Calculated properties

formula	symmetry	case	theory	remark	result	lab value
Nb3Te4	P63/m	-	PBE	-	lattice constant a 10.79 Å; lattice constant c 3.636 Å; density 7.148 g/cm³; mean distance to the nearest neighbour 2.802 Å; shortest distance between two atoms 2.786 Å	a = 10.671, c = 3.647 Å (X-ray powder diffraction)
FeB-type TiSi	Pnma	(001) surface, 5.0 Å film	PBEsol	doubtful: it includes the strain energy of another functional's geometry	surface energy 2.63 J/m2	-
ordered Mg0.375Zn0.625O	Amm2	neutral point defect V_Zn (site 3 of 3), supercell size: 32 atoms, reference: pure elements	PBE	doubtful: it includes the strain energy of another functional's geometry	defect formation energy 6.01 eV	-
InGa2Al2As5	I-4m2	-	revPBE+D3(BJ)	-	hole mass (harmonic mean over directions) 0.133 m_e	-
B20 NiSi(001) surface	-	film thickness 11.2 Å	r2SCAN	-	density of states within about 0.2 eV of the Fermi level 0.316 states/eV per atom	-
ordered Ga0.5Al0.5N(11-20) surface	R3m	film thickness 4.7 Å	HSE06@PBE	-	calculated smallest direct gap 2.659 eV	-
α-LiGaO2(11-20) surface	-	film thickness 7.2 Å	HSE06@PBE	-	ionization energy 7.07 eV	-
CuGaS2	Pmn21	-	PBE+D3	doubtful: it includes the strain energy of another functional's geometry	energy of formation -0.60 eV/atom	-
Sb2SeTe2	-	neutral point defect V_Sb in a sheet, simulation box of 35 atoms	HSEsol	doubtful	electron affinity 5.30 eV	-
TiNbN2(001) surface	I41/amd	film thickness 8.6 Å	LDA	-	work function 3.10 eV	-
BaLaCuBO5	P4bm	In substituting for Cu, 1 in 4	PBEsol	-	substitution energy -1.11 eV	-
ordered Si0.5Sn0.5(100) surface	Pmma	hydrogen-terminated film, 8.3 Å thick	HSE06	-	calculated band gap 1.72 eV	-